{"compound": "L12 Ti3Al", "space_group": "Pm-3m", "measured": "Ti3Al (P63/mmc): volume = 16.72 Å³/atom (300 K, diffraction)", "method": "HISS", "average volume per atom [Å³ per atom]": 16}
{"compound": "In3Ga3Sb2P4", "space_group": "Cm, no. 8", "method": "B3PW91", "calculated band gap Eg [eV]": 1.0}
{"compound": "Mg6La4AgAu", "space_group": "Fmm2, no. 42", "method": "BEEF-vdW", "DOS within ~0.4 eV of EF [states/eV per atom]": 0.936}
{"compound": "HfPt4Se9Te", "space_group": "P3m1", "method": "PET-MAD-S 1.6 (machine-learned potential)", "remark": "doubtful: it includes the strain energy of another functional's geometry", "formation energy [eV atom⁻¹]": -0.6}